{"formula": "V4ZnC2S", "sg": "P-6m2, No. 187", "xc": "PBEsol", "V/N [A^3/atom]": 11.3}
{"formula": "cubic tungsten trioxide", "lab value": "WO3 (P21/c): volume 13.24 Å³/atom (diffraction)", "xc": "PET-OMAD-S (machine-learned potential)", "V/N [A^3/atom]": 13.8}
{"formula": "Au2Ag8Zn", "sg": "C2/m, No. 12", "xc": "r2SCAN", "V/N [A^3/atom]": 17.0}
{"formula": "Rh2ZnIn5", "sg": "P42/m, No. 84", "xc": "PET-OMAD-S (machine-learned potential)", "V/N [A^3/atom]": 21.0}
{"formula": "Zn3V2O8", "sg": "R-3m", "xc": "SOGGA11", "V/N [A^3/atom]": 11.8}
{"formula": "LaPd2Au", "sg": "Pmma, No. 51", "xc": "PBEsol", "V/N [A^3/atom]": 19.9}
{"formula": "ordered GaP0.6As0.4", "sg": "Imm2, No. 44", "xc": "PBEsol", "V/N [A^3/atom]": 21.1}
{"formula": "Ga6P2As3Sb", "sg": "Pmm2", "xc": "r2SCAN", "V/N [A^3/atom]": 22.8}
{"formula": "Sc2Ti2Sn2N", "sg": "I4/mmm", "xc": "MACE-MPA-0 (machine-learned potential)", "V/N [A^3/atom]": 18.9}
{"formula": "Co2Pt6Cu5Ni3", "sg": "C2, No. 5", "xc": "r2SCAN", "V/N [A^3/atom]": 12.9}
{"formula": "ordered Cu2Zn0.5Cd0.5GeSe4", "sg": "Amm2, No. 38", "xc": "r2SCAN", "V/N [A^3/atom]": 22.5}
{"formula": "TaCrP", "sg": "P-62m, No. 189", "xc": "PBEsol", "V/N [A^3/atom]": 13.0}
{"formula": "YInSe2S", "sg": "Cm, No. 8", "xc": "PET-MAD-S 1.6+D3(BJ) (machine-learned potential)", "V/N [A^3/atom]": 27.7}
{"formula": "LiMgInO3", "sg": "Imm2, No. 44", "xc": "HSE06", "V/N [A^3/atom]": 10.2}
{"formula": "YNiZnSi2", "sg": "I-4m2", "xc": "r2SCAN", "V/N [A^3/atom]": 15.7}
{"formula": "KVCl6", "sg": "F-43m, No. 216", "xc": "PBEsol", "V/N [A^3/atom]": 27.6}
{"formula": "ordered BiInTe2.5S0.5", "sg": "Pm, No. 6", "xc": "rVV10", "V/N [A^3/atom]": 32.7}
{"formula": "TaCo3", "sg": "I4/mmm, No. 139", "lab value": "TaCo3 (Pm-3m): volume 12.36 Å³/atom (diffraction)", "xc": "SevenNet-0 (machine-learned potential)", "V/N [A^3/atom]": 12.1}
{"formula": "HfPdNiAl", "sg": "P-3m1, No. 164", "xc": "r2SCAN+rVV10", "V/N [A^3/atom]": 15.4}
{"formula": "InGa2Sc3N6", "sg": "Amm2", "xc": "PBEsol", "V/N [A^3/atom]": 12.7}
{"formula": "CaCo2As2", "sg": "I4/mmm, No. 139", "xc": "PBEsol", "V/N [A^3/atom]": 15.8}
{"formula": "Ag8Zn2Ga", "sg": "C2/m, No. 12", "xc": "PET-OMat-S (machine-learned potential)", "V/N [A^3/atom]": 17.2}
{"formula": "Co2CuAl3", "sg": "P4/mmm, No. 123", "xc": "PBEsol", "V/N [A^3/atom]": 11.8}
{"formula": "YNiGeSi", "sg": "Cmcm, No. 63", "xc": "PBEsol", "V/N [A^3/atom]": 16.5}
{"formula": "Sc2NiAs", "sg": "Amm2, No. 38", "xc": "r2SCAN", "V/N [A^3/atom]": 17.7}
{"formula": "Ti4CuBi2", "sg": "I4/mcm, No. 140", "xc": "PBEsol", "V/N [A^3/atom]": 18.9}
{"formula": "Pt4Si", "sg": "P4/nmm", "xc": "r2SCAN+D3(BJ)", "V/N [A^3/atom]": 15.2}
{"formula": "Pb2CN2Br2", "sg": "C2/m", "xc": "PBEsol", "V/N [A^3/atom]": 22.5}
{"formula": "ordered BeSn0.5Ge0.5P2", "sg": "I-4, No. 82", "xc": "SevenNet-l3i5+D3(BJ) (machine-learned potential)", "V/N [A^3/atom]": 18.3}
{"formula": "Mg2GeSi2O8", "sg": "C2/m, No. 12", "xc": "r2SCAN", "V/N [A^3/atom]": 10.4}
{"formula": "MgHg2STeSe", "sg": "P1, No. 1", "xc": "HSE06", "V/N [A^3/atom]": 29.0}
{"formula": "ordered MgSe0.4S0.4Te0.2", "sg": "Cm, No. 8", "xc": "PBEsol", "V/N [A^3/atom]": 20.2}